Calculated properties

Formula	Space group	System	Method	Remark	Result	expt.
Ni2B	#140	-	r²SCAN-L	-	calculated VBM–CBM gap 0.00 eV	band gap = 0 eV (metallic, no gap)
Fe3CoPdPt	#10	1 + 1 superlattice	PBEsol	-	ΔE_f -0.06 eV per atom	-
Sc2Rh4Ni2BC	#123	1 + 1 superlattice	SevenNet-0 (machine-learned potential)	-	c44 17.33 GPa; Poisson's ratio (Voigt–Reuss–Hill average) 0.408; aggregate compressional wave velocity V_P 5.417 km s⁻¹; polycrystalline transverse sound velocity 2.133 km s⁻¹; Debye temperature from elastic constants 302.5 K	-
WB2	#166	-	MACE-MPA-0 (machine-learned potential)	-	mean atomic volume 9.3 Å3/atom	WB2 (P6/mmm): volume = 8.03 Å³/atom (diffraction)
La2ScGaC	P4/mmm	-	PET-OMAD-S (machine-learned potential)	-	mean atomic volume 24.0 Å3/atom	-
Y4AlGaSn4	#47	1 + 1 superlattice	HSE06	-	average DOS within approximately ±0.4 eV of the Fermi level 0.383 states/eV per atom	-
Hf2Zr2FeCoNi2	#38	1 + 1 superlattice	r²SCAN+rVV10	-	mean atomic volume 15.8 Å3/atom	-
YSeS	#59	2 + 2 superlattice	r2SCAN	-	calculated VBM–CBM gap 0.72 eV	-
CoSi	C2/m	-	PBEsol	-	calculated VBM–CBM gap 0.00 eV	-
NbIrSi	#216	-	GW (G₀W₀@HSE06)	-	calculated VBM–CBM gap 0.89 eV	-
Mn6O	#162	-	r2SCAN	doubtful: it includes the strain energy of another functional's geometry	ΔE_f 0.21 eV per atom	-
Co4Fe	#166	-	HSE06	doubtful: it includes the strain energy of another functional's geometry	ΔE_f -0.08 eV per atom	-
Ba2NiPtRu2Ge4	#115	1 + 1 superlattice	TM	-	average DOS within approximately ±0.4 eV of the Fermi level 0.409 states/eV per atom	-
Mg2TiVIr2Zn2	#115	1 + 1 superlattice	SevenNet-0 (machine-learned potential)	-	ΔE_f -0.35 eV per atom	-
WRu2In	#225	-	RPA@r²SCAN	-	ΔE_f 0.09 eV per atom	-
Sr4Ag4AsPBi2	#156	2 + 2 superlattice	PET-MAD-S 1.6 (machine-learned potential)	-	mean atomic volume 27.1 Å3/atom	-